Simulation summary

r2SCAN+U gives Ni₂ScNbO₆ (space group R3, rhombohedral) a density ρ of 5.36 g/cm³ and a formation energy with respect to competing phases of 58 meV/atom.
r2SCAN+U predicts that NiIn₃O₆ (space group P1̄, triclinic) (remark: the magnetic order is undecided) has a net magnetic moment μ of 0.10 μ_B/atom.
r²SCAN gives Ag₃RhHfO₅ (space group C2/m, monoclinic) (no spin) a formation energy of -1.41 eV atom⁻¹.
r²SCAN predicts that Sr₂RuIO₆ (space group P1̄, triclinic) has an average volume per atom of 16.0 Å^3/atom.
r²SCAN predicts that CoZn₂ (space group I4/mmm, tetragonal) has a formation energy of 0.32 eV atom⁻¹.
r²SCAN gives Y6CrGe (space group Pmmn) a density ρ of 4.68 g/cm³, a formation energy with respect to competing phases of 85 meV/atom, a cohesive energy of 4.23 eV atom⁻¹ and a total DOS at the Fermi energy of 0.77 per eV per atom.
r²SCAN predicts that LiMgRhH₆ (space group F4̄3m, cubic) has an incompressibility of 59 GPa.
PBEsol+DMFT at 600 K with a fixed double counting, paramagnetic predicts that Ta₂MoFe₆ (space group R3̄m, rhombohedral) (double counting: fixed, bands: pbesol, kelvin: 600) has a DMFT spectral gap in the paramagnetic state of 0.0 eV, a DMFT mass renormalization of 1.93, a DMFT electronic specific heat coefficient per formula unit of 70.1 mJ/(mol K²), a largest long-lived local moment of the paramagnet along a single axis from dynamical mean-field theory of 0.95 μ_B and a largest instantaneous local magnetic moment along one axis from DMFT of 2.04 μ_B.
r²SCAN gives CaAl₂TaS₆ (space group P2₁, monoclinic) a calculated minimum direct band gap of 0.20 eV.
r²SCAN predicts that the (100) chalcopyrite-type CuFeSe₂ surface (remark: may be polar) has a surface energy γ of 0.61 J/m2.
r²SCAN gives Mn₂TiTe₄ (space group Cmmm, orthorhombic) a modulus of rigidity of 23 GPa and a Young's modulus (Y) of 58 GPa.
PBEsol gives NbO2 (space group I4/mmm) an average volume per atom of 19.1 Å^3/atom. Experiment gives NbO2 (I41/a) a volume of 11.72 Å³/atom (diffraction).
r2SCAN+rVV10 predicts that Mg3SnP2Se2 (space group Pnma) has a formation energy of -0.86 eV atom⁻¹.
r2SCAN+U predicts that Mn₂O₃ (space group Fdd2, orthorhombic) has a density ρ of 5.18 g/cm³. As measured, Mn2O3 (phase not stated) has a density of 4.89 g/cm³ (298 K).
r²SCAN predicts that Mn₂Co₄SbAs (space group P4/mmm, tetragonal) has an average volume per atom of 12.6 Å^3/atom.
r2SCAN+rVV10 predicts that ZnAl₂TiS₆ (space group Imma, orthorhombic) (no spin) has an average volume per atom of 18.5 Å^3/atom.